In the lab, CdS (P63mc) shows a volume of 25.12 Å³/atom (diffraction). Within r²SCAN+rVV10, wurtzite CdS [P63mc] is found to have a V/N of 25.0 Å3/atom.
In$_2$MgN$_2$ [No. 194] was studied in r2SCAN meta-GGA, where its V/N equals 14.5 Å3/atom.